We ran HSE03 on WZ indium phosphide (+2% biaxial strain parallel to (0001)) and found that its calculated Eg is 1.23 eV. Experiment gives InP (P63mc) a band gap of 1.42 eV (nanostructure, 300 K, photoluminescence).
We ran mBJ on CdZn3S4 (P3m1) (+3% biaxial strain in the (0001) plane) and found that its calculated Eg is 3.03 eV. When Cd0.25Zn0.75S (alloy, P63mc) is measured, the band gap is 3.2 eV (film, optical absorption).
When BaSnS3 (P63/mmc) is calculated with HSE06@PBE, the calculated Eg is 1.29 eV.
When zinc metastannate (#155) is calculated with HSE06@PBE, the calculated Eg is 3.00 eV. Experimentally, ZnSnO3 (R-3) has a band gap of 3.7 eV (powder, optical absorption).
We ran mBJ on CdSnO2 (#11) and found that its calculated Eg is 1.14 eV.
We ran LDA on TiVO4 (#65) ((100)-plane biaxial strain: +2.4%, cell clamped out of plane) and found that its calculated Eg is 0.00 eV.
We ran AM05 on face-centered cubic tungsten and found that its calculated Eg is 0.00 eV. In the lab, W (Im-3m) shows a band gap of 0 eV (a metal, no gap).
When Al3Nb3C4 (#156) is calculated with PBEsol, the calculated Eg is 0.00 eV.
When LaGeNO2 (#51) is calculated with PBE, the calculated Eg is 0.00 eV.
When HfSn3O8 (#115) (4 GPa) is calculated with HSE06@PBE, the calculated Eg is 2.67 eV.
We ran PBE on ordered Sc0.8In0.2N (#139) (+3% strain applied along the [110] axis) and found that its calculated Eg is 0.19 eV.
When ordered Hf0.25Ti0.75O2 (#12) (+1.5% strain applied along the [001] axis) is calculated with r2SCAN, the calculated Eg is 2.33 eV.
When As2Te2ClI (P3m1) is calculated with PBE+D3(BJ), the calculated Eg is 0.68 eV.
We ran GW (G₀W₀@PBE) on ZrSSe (#156) and found that its calculated Eg is 1.16 eV. Experiment gives ZrSSe (alloy, P-3m1) a band gap of 1.32 eV (optical absorption).
When Ir4SiPd (#187) is calculated with r2SCAN, the calculated Eg is 0.00 eV.
When GeZrO4 (P-4m2) (on the lattice of HfZrO4) is calculated with PBE0, the calculated Eg is 2.25 eV.
When YSc2AlN4 (#12) (+1% biaxial strain parallel to (100)) is calculated with PBE, the calculated Eg is 0.46 eV.
When Pd2HgAg (#12) (-2% biaxial strain parallel to (010)) is calculated with PBEsol, the calculated Eg is 0.00 eV.
When KPtIn (#216) is calculated with PBE, the calculated Eg is 0.00 eV.
When CrMoN2 (#156) ([1-100] axis strained by -3%, remaining dimensions unchanged) is calculated with TPSS, the calculated Eg is 0.00 eV.
When SrZrPt2Bi2 (#160) (+0.75% biaxial strain parallel to (0001)) is calculated with r2SCAN+rVV10, the calculated Eg is 0.00 eV.
When Li2TaNbO6 (R3) (at 12 GPa) is calculated with GLLB-SC, the calculated Eg is 6.59 eV.
When Co3Cu3Sn2 (#38) is calculated with RPBE, the calculated Eg is 0.00 eV.
We ran SCAN on ordered Hf0.5Zr0.25Ti0.25N (#10) and found that its calculated Eg is 0.00 eV.
We ran PBEsol on Nb2TiVO8 (C2/m) (+4.5% shear strain between [010] and [001]) and found that its calculated Eg is 0.00 eV.
When magnesium iodide (#194) is calculated with PBE, the calculated Eg is 1.22 eV.
We ran PBE on ordered W0.125Mo0.875N (#187) ((0001)-plane biaxial strain: +1.6%, cell clamped out of plane) and found that its calculated Eg is 0.00 eV.
We ran GW (G₀W₀@PBE) on ordered Ga0.5Al0.5P0.5As0.5 (#25) (-0.8% strain applied along the [010] axis) and found that its calculated Eg is 1.71 eV.
We ran PBE0@PBE on hexagonal cadmium telluride and found that its calculated Eg is 2.20 eV. In experiments on CdTe (P63mc), the band gap is 1.47 eV (film, UV-Vis absorption).
We ran r2SCAN+rVV10 on MoSn2S6 (C2/m) (+2% uniaxial strain along [100]) and found that its calculated Eg is 0.00 eV.
We ran B3LYP+D3(BJ)-ATM on ScCu2InO4 (#12) and found that its calculated Eg is 2.97 eV.
We ran GLLB-SC on Y2ScGaAlN5 (#8) (-1.5% strain applied along the [100] axis) and found that its calculated Eg is 2.54 eV.